Calculated properties

Calculations on radium tin tungsten oxide (RaSnWO<sub>6</sub>) (space group P2<sub>1</sub>/m) with r2SCAN meta-GGA yield a total magnetic moment per atom of 0.00 Bohr magnetons per atom.
Calculations on AlB<sub>3</sub>C<sub>3</sub> (space group R-3c) with the RPA on formation and cohesion (on r2SCAN's orbitals) yield a compound formation energy from RPA total energies of -0.06 eV atom⁻¹ and an atomisation energy per atom within the random phase approximation (RPA) of 5.96 eV atom⁻¹.
With r2SCAN+rVV10, we obtain for cesium silver molybdenum sulfide (CsAgMoS<sub>4</sub>) (space group I-4) a mean atomic volume of 27.3 A^3/atom.
With HSE06 hybrid DFT, we obtain for Zn<sub>2</sub>PN<sub>3</sub> (space group Imm2) a theoretical band-gap energy of 2.96 eV. Experiment gives Zn2PN3 (Cmc21) a band gap of 3.7 eV (powder, diffuse reflectance).
Calculations on a (11-20)-oriented nitrogen(IV) oxide surface (space group R-3) with r2SCAN+rVV10 yield a surface energy γ of 0.03 J/m2.
Calculations on a (101)-oriented intermetallic Mn<sub>2</sub>Ir surface (space group I4/mmm) with r2SCAN meta-GGA yield a surface energy γ of 2.48 J/m2.
Calculations on Ca3As2 (space group Cmcm) with r2SCAN meta-GGA yield a total magnetic moment per atom of 0.00 Bohr magnetons per atom.
Calculations on CoNi4Rh6Be4Al (space group P4/mmm) with r2SCAN meta-GGA yield a shear modulus G of 100 GPa and a modulus of elasticity in tension of 259 GPa.
With r2SCAN+rVV10, we obtain for bismuth nickel sulfide (Bi<sub>2</sub>Ni<sub>2</sub>S<sub>5</sub>) (space group P6<sub>3</sub>/mmc) a density ρ of 6.03 g/cm3, an E<sub>hull</sub> (compound itself excluded from the hull) of 184 meV per atom, an atomization energy per atom of 3.66 eV atom⁻¹ and an electronic density of states at the Fermi level N(E<sub>F</sub>) of 0.42 per eV per atom.
Calculations on intermetallic MgVCoPd<sub>5</sub> (space group P4/mmm) with r2SCAN meta-GGA yield a formation energy from the elements of -0.33 eV atom⁻¹.
With r2SCANh, we obtain for nickel cobalt oxide (NiCoO<sub>3</sub>) (space group R3) a max. atomic moment of 1.56 μ_B, a net magnetization of 0.27 T and an energy change from FM to the most stable non-FM ordering of 11 meV per magnetic atom.
With r2SCAN+rVV10, we obtain for barium tungsten carbide (BaWC<sub>2</sub>) (space group Cm) a density ρ of 7.48 g/cm3, an E<sub>hull</sub> (compound itself excluded from the hull) of 119 meV per atom, an atomization energy per atom of 6.55 eV atom⁻¹ and an electronic density of states at the Fermi level N(E<sub>F</sub>) of 0.15 per eV per atom.
With r2SCAN meta-GGA, we obtain for iron palladium nitride (Fe<sub>21</sub>Pd<sub>7</sub>N<sub>6</sub>) (space group R-3) a density ρ of 8.46 g/cm3, an E<sub>hull</sub> (compound itself excluded from the hull) of 14 meV per atom, an atomization energy per atom of 4.70 eV atom⁻¹ and an electronic density of states at the Fermi level N(E<sub>F</sub>) of 0.62 per eV per atom.
With HSE06 hybrid DFT, we obtain for Ca<sub>2</sub>AsI (space group R-3m) a theoretical lowest direct bandgap of 2.64 eV, a density ρ of 3.74 g/cm3 and an E<sub>hull</sub> (compound itself excluded from the hull) of -38 meV per atom.
Calculations on manganese germanide (Mn<sub>7</sub>Ge) (space group Imm2) with r2SCAN meta-GGA yield a density ρ of 6.77 g/cm3, an E<sub>hull</sub> (compound itself excluded from the hull) of 59 meV per atom, an atomization energy per atom of 3.33 eV atom⁻¹ and an electronic density of states at the Fermi level N(E<sub>F</sub>) of 0.69 per eV per atom.
Calculations on the (110) surface of zinc tin antimonide (Zn<sub>2</sub>SnSb<sub>2</sub>) (space group Cmcm) with r2SCAN+rVV10 yield a workfunction of 4.25 eV.
Calculations on barium iron telluride (BaFeTe<sub>3</sub>) (space group Cmce) with r2SCAN meta-GGA yield a formation energy from the elements of -0.79 eV atom⁻¹.
With r2SCAN meta-GGA, we obtain for the (110) surface of potassium beryllium phosphide (KBe<sub>4</sub>P<sub>3</sub>) (space group P-43m) a surface energy γ of 0.53 J/m2.
With the learned potential PET-MAD, at its own relaxed structure and not DFT's, we obtain for Be<sub>2</sub>SbP<sub>3</sub> (space group Cc) a volume V after geometry optimisation with a machine-learned force field of 18.30 A^3/atom, a formation energy from a machine learning potential at its own optimized geometries of -0.206 eV atom⁻¹ and a MLIP energy above competing phases (MLIP-relaxed structures) of 114 meV per atom.
Calculations on scandium vanadium telluride (Sc<sub>2</sub>VTe<sub>5</sub>) (space group C2/c) with r2SCAN+rVV10 yield a formation energy from the elements of -0.98 eV atom⁻¹.
With r2SCAN meta-GGA, we obtain for the (0001) surface of cobalt hydride (Co<sub>7</sub>H) (space group R-3m) a workfunction of 4.97 eV.
Calculations on Bi2SiS5 (space group P21/c) with HSE06+D3 yield a formation energy from the elements of -0.50 eV atom⁻¹.
Calculations on Zn3PtO5 (space group Pmma) (no spin) with r2SCAN meta-GGA yield a mean atomic volume of 11.3 A^3/atom.
With vdW-DF3-opt2, we obtain for GeTeSe (space group P21/m) a mean atomic volume of 26.8 A^3/atom.